compound; symmetry; case; functional; volume [Å³/atom]; experimental value
Sr2PtIn3Ga4; P-4m2, tetragonal; -; HSE; 23.6; -
UZnGa; P63/mmc; -; PBEsol+D3(BJ)-ATM; 17.0; -
Mg4SSe2Te; C222, orthorhombic; ε_[001] = +1.6%, uniaxial; GGA-PBEsol; 26.8; -
Na2H4InO4Br; P4/nmm, tetragonal; -; r²SCAN; 13.5; -
C8H10O4; P21, monoclinic; -; r²SCAN+D3(BJ)-ATM; 8.4; volume = 8.64 Å³/atom (291 K, diffraction)
NbWCu2Al4; C2; -; BEEF-vdW; 15.0; -
BaSrAgBi; F-43m, cubic; -; PET-MAD-S 1.6 (machine-learned potential); 35.4; -
kesterite Cu2ZnSnSe4; I-4; -1% uniaxial strain along [100]; r²SCAN; 23.1; unstrained Cu2ZnSnSe4 (I-42m): volume = 22.93 Å³/atom (diffraction)
Li3NbO4; C2/m, monoclinic; -; MACE-MPA-0+D3(BJ) (machine-learned potential); 9.4; volume = 9.48 Å³/atom (300 K, diffraction)
Mg4Mo2N; I4/mmm, tetragonal; -; PET-OMat-S (machine-learned potential); 17.8; -
Au2CuIn; Fm-3m, cubic; -; PET-MAD-S 1.6 (machine-learned potential); 16.9; -
ZnBi2O6; C2/m, monoclinic; -; r²SCAN; 13.4; -
Zr4CoSi4; C2/m, monoclinic; -; GGA-PBEsol; 16.3; -
BaMgAuSi2; I-4m2, tetragonal; -; GGA-PBEsol; 21.4; -
Ti4GaSn; P-6m2, hexagonal; (0001) in-plane biaxial strain of +0.5%; r²SCAN; 17.3; -
Zr2ZnO; Cmcm, orthorhombic; -; GGA-PBEsol; 15.0; -